Simulation summary

Task: estimate the rev-vdW-DF2 result for P2S2Se (space group R-3m).
Answer: hole mass (harmonic mean over directions) 0.358 m_e, shear modulus (Hill average) 27.51 GPa, Young's modulus (Hill average) 68.29 GPa, elastic constant C11 125.5 GPa and elastic constant C12 45.79 GPa

As measured, TiBaO3 (Pm-3m) has a volume of 12.86 Å³/atom (diffraction).
Task: estimate the PBEsol result for cubic perovskite TiBaO3.
Answer: volume 12.5 Å³ per atom

Q: What does SevenNet-0 (machine-learned potential) give for Al3In2N5 (space group Immm)?
A: The lowest optical phonon at the zone centre (negative if imaginary) is -278.5 cm⁻¹.

Q: What does PBEsol give for MgPb3TeS2Se (space group P1) (at 0.5 GPa)?
A: The volume is 26.1 Å³ per atom.

Q: What does PET-OMat-S (machine-learned potential) give for Mn2CaCs2Te4 (space group C2/m) ((010) in-plane biaxial strain of +1.6%)?
A: The volume is 38.9 Å³ per atom.

Task: estimate the PET-MAD-S 1.6 (machine-learned potential) result for InPd3Mg4 (space group P4/mmm).
Answer: elastic constant C44 58.82 GPa, Poisson's ratio (Hill average) 0.335, longitudinal speed of sound in a polycrystal 4.281 km/s, transverse speed of sound in a polycrystal 2.133 km/s and elastic Debye temperature 277.0 K

Q: What does HSEsol give for Cu2Rh5Mn (space group I4/mmm)?
A: The density of states within about 0.2 eV of the Fermi level is 0.670 states/eV per atom, the spin polarisation near the Fermi level is 28.58 % and the largest spin moment on one atom is 4.176 μB.

Task: estimate the MACE-MPA-0 (machine-learned potential) result for Hf2Ge (space group I4/mcm) (uniaxial strain ε = -1.5% along [110]).
Answer: energy relative to the unstrained cell 2.879 meV/atom and uniaxial stress, positive in tension -3.165 GPa

Task: estimate the rev-vdW-DF2 result for CaB2F8 (space group P-3m1) (-0.8% biaxial strain in the (0001) plane) (remark: doubtful).
Answer: hole mass (harmonic mean over directions) 6.719 m_e

Task: estimate the r2SCAN result for SnCu4Mg3 (space group I4/mmm) (in the unit cell of Mg3Cu4Al).
Answer: mean distance to the nearest neighbour 2.642 Å and mean distance from the Sn site to its 8 nearest neighbours 2.698 Å

Task: estimate the PBEsol result for ordered Mg0.5Hg0.25Cd0.25Se (space group P3m1).
Answer: volume 27.4 Å³ per atom

Task: estimate the HSE12 result for CdAlAsTe (space group R3m).
Answer: volume 28.0 Å³ per atom

Task: estimate the PBEsol result for Ti2InYO7 (space group Imma).
Answer: lowest optical phonon at the zone centre (negative if imaginary) -132.9 cm⁻¹

Q: What does PBEsol give for ZnScInO4 (space group R3m)?
A: The elastic constant C13 is 95.59 GPa, the elastic constant C33 is 227.0 GPa, the elastic constant C44 is 51.46 GPa, the Poisson's ratio (Hill average) is 0.347, the longitudinal speed of sound in a polycrystal is 6.457 km/s and the transverse speed of sound in a polycrystal is 3.127 km/s.

Task: estimate the SevenNet-0 (machine-learned potential) result for ordered YAs0.5Sb0.5 (space group P4/mmm).
Answer: elastic constant C44 15.89 GPa, Poisson's ratio (Hill average) 0.326, longitudinal speed of sound in a polycrystal 4.258 km/s, transverse speed of sound in a polycrystal 2.164 km/s and elastic Debye temperature 238.9 K

Q: What does PET-OMat-S (machine-learned potential) give for Ta4Mn (space group I4/m)?
A: The lowest optical phonon at the zone centre (negative if imaginary) is 110.0 cm⁻¹.

Q: What does AM05 give for Mo3Ru5 (space group P4/mmm)?
A: The volume is 14.4 Å³ per atom.

Q: What does SevenNet-0 (machine-learned potential) give for BaAu3Ni2 (space group P6/mmm)?
A: The elastic constant C44 is 25.92 GPa, the Poisson's ratio (Hill average) is 0.371, the longitudinal speed of sound in a polycrystal is 3.612 km/s, the transverse speed of sound in a polycrystal is 1.634 km/s and the elastic Debye temperature is 203.8 K.

Q: What does CHGNet 0.3.0 (machine-learned potential) give for CrCs4GeBr12 (space group R-3m) (uniaxial strain ε = +1.5% along [0001])?
A: The energy relative to the unstrained cell is 0.246 meV/atom and the uniaxial stress, positive in tension is 0.146 GPa.

When ZnS (phase not stated) is measured, the electron mass is 0.28 m_e (300 K).
Q: What does PBEsol give for ZnS (space group P3m1)?
A: The electron effective mass is 0.17 electron masses.

Q: What does r²SCAN+rVV10 give for Ta6MoW4Ir (space group Imm2) (remark: doubtful: it includes the strain energy of another functional's geometry)?
A: The formation energy is -0.25 eV per atom.

Q: What does PBEsol give for VBaNaF6 (space group P312)?
A: The shear modulus (Hill average) is 18.36 GPa, the Young's modulus (Hill average) is 49.20 GPa, the elastic constant C11 is 71.88 GPa, the elastic constant C12 is 42.23 GPa, the elastic constant C13 is 41.63 GPa and the elastic constant C33 is 66.53 GPa.

Task: estimate the r2SCAN result for Ni3Co4Fe3 (space group P3m1).
Answer: volume 11.0 Å³ per atom

Q: What does HSE06+BSE give for V2CaSrO7 (space group C2) (in the unit cell of CaCdV2O7)?
A: The binding energy of the lowest direct exciton is 2.044 eV, the energy of the lowest bright exciton is 3.619 eV and the refractive index at 589 nm with excitons is 1.987.